Simulation summary

| formula | symmetry | system | functional | remark | result | expt. |
|---|---|---|---|---|---|---|
| ZnMn2CrO6 | R3 | -0.75% biaxial strain in the (0001) plane | SOGGA11 | - | maximum local spin moment 3.145 Bohr magnetons | - |
| BaLaNiSbO6 | Cm | at 2 GPa | r2SCAN meta-GGA | - | maximum local spin moment 1.681 Bohr magnetons | - |
| Mn2RuC6P6 | P-31m | - | HSE12s | - | maximum local spin moment 4.232 Bohr magnetons | - |
| CaCoF6 | R-3m | - | r2SCAN meta-GGA | - | maximum local spin moment 3.464 Bohr magnetons | - |
| cubic CaVO3 | Pm-3m | on the lattice of SrVO3 | DFT-LDA | doubtful | maximum local spin moment 0.210 Bohr magnetons | - |
| K3CeAs2S8 | P21/c | on the lattice of K3CeP2S8 | HSEsol | - | maximum local spin moment 0.968 Bohr magnetons | - |
| RuInF6 | R-3m | - | optB88-vdW | not the ground state | maximum local spin moment 2.003 Bohr magnetons | - |
| NaPrRuH6 | P4/nmm | - | DFT (PBEsol) | - | maximum local spin moment 1.904 Bohr magnetons; total-energy difference E − E(ordered F-43m) 12.38 meV atom⁻¹ | - |
| GeIrF6 | P-3 | - | r2SCAN meta-GGA | - | maximum local spin moment 0.266 Bohr magnetons | - |
| Mn3FeGe2F12 | C2 | on the lattice of Mn3FeSn2F12 | SCAN+rVV10 | - | maximum local spin moment 4.594 Bohr magnetons | - |
| Ca2CuF8 | C2/m | +3% biaxial strain in the (010) plane, other dimensions held | HSE06 hybrid DFT | - | maximum local spin moment 0.575 Bohr magnetons | - |
| SrCo2O3 | Cmmm | - | DFT (PBEsol) | doubtful | maximum local spin moment 1.255 Bohr magnetons | - |
| Cs2NiRhS4 | P2/c | -2% uniaxial strain along [010] | HSE06 hybrid DFT | - | maximum local spin moment 1.241 Bohr magnetons; elastic strain energy 3.042 meV atom⁻¹; uniaxial tensile stress (negative in compression) -2.181 GPa | - |
| α-NiMoO4 | - | - | r2SCAN+rVV10 | - | maximum local spin moment 1.656 Bohr magnetons | ordered moment = 1.62 μB (for Ni, 1.5 K, neutron powder diffraction) |
| BaMn2F6 | P-31m | spins 120° spiral | HSE06 hybrid DFT | - | maximum local spin moment 4.641 Bohr magnetons; ΔE vs. the calculation with initially parallel spins -0.506 meV per Mn atom | - |
| ErOF | R-3m | -1% biaxial strain in the (0001) plane | DFT (PBEsol) | - | maximum local spin moment 2.869 Bohr magnetons; elastic strain energy 2.236 meV atom⁻¹; average of the two in-plane principal stresses (tension taken as positive) -2.516 GPa | - |
| RuAgF6 | R-3 | +2.4% uniaxial strain along [0001], other dimensions held | SCAN | doubtful: the run may have ended in a false, metastable or unconverged electronic or spin state | maximum local spin moment 0.372 Bohr magnetons | - |
| Ag2MnWO6 | R3 | - | DFT (PBEsol) | - | maximum local spin moment 2.669 Bohr magnetons; median optical transition energy 3.582 eV | - |
| LaMnC2 | P41 | - | HSE06 hybrid DFT | - | maximum local spin moment 3.382 Bohr magnetons | - |
| C12H11Cl3CoN6 | P-1 | at 3 GPa | r2SCAN+rVV10 | - | maximum local spin moment 2.444 Bohr magnetons | - |
| CsAuMnTe2 | Cmme | spins up-up-down | HSE06 hybrid DFT | - | maximum local spin moment 4.427 Bohr magnetons | - |
| La2NiPtO6 | C2/m | spins up-up-down | WC | - | maximum local spin moment 1.410 Bohr magnetons; energy relative to the FM-initialized state -6.431 meV per Ni atom | - |
| PbVS3 | Cmc21 | - | r2SCAN meta-GGA | - | maximum local spin moment 1.044 Bohr magnetons | - |
| CuCoP2O7 | C2 | at 4 GPa | r2SCAN meta-GGA | - | maximum local spin moment 2.728 Bohr magnetons | - |
| UWB4 | Cmmm | +3% biaxial strain in the (001) plane | HSE06 hybrid DFT | doubtful | maximum local spin moment 1.718 Bohr magnetons; elastic strain energy 29.14 meV atom⁻¹; average of the two in-plane principal stresses (tension taken as positive) 14.21 GPa | - |
| SrMnBi2 | I-4m2 | - | N12 | - | maximum local spin moment 3.413 Bohr magnetons | SrMnBi2 (I4/mmm): ordered moment = 3.75 μB (for Mn, at 10 K, by neutron diffraction, on a single crystal) |
| MoBr4 | C2/m | +0.8% uniaxial strain along [001] | DFT-LDA | - | maximum local spin moment 0.000 Bohr magnetons | - |
| CuZn2P2O8 | P-1 | -3.6% biaxial strain in the (100) plane | DFT (PBEsol) | - | maximum local spin moment 0.618 Bohr magnetons; elastic strain energy 15.06 meV atom⁻¹; average of the two in-plane principal stresses (tension taken as positive) -5.907 GPa | - |
| SrRhAg2F8 | I-4m2 | - | HSE06 hybrid DFT | - | maximum local spin moment 1.070 Bohr magnetons | - |
| Pr2Hf2O5S2 | I4/mmm | on the lattice of Pr2Ti2O5S2 | HSE06 hybrid DFT | - | maximum local spin moment 1.897 Bohr magnetons | - |
| BaFePtO6 | P-31c | spins alternating (0001) planes | DFT (PBEsol) | - | maximum local spin moment 1.892 Bohr magnetons | - |
| IrIn2BiO8 | Cmmm | - | HSE06 hybrid DFT | - | maximum local spin moment 1.216 Bohr magnetons | - |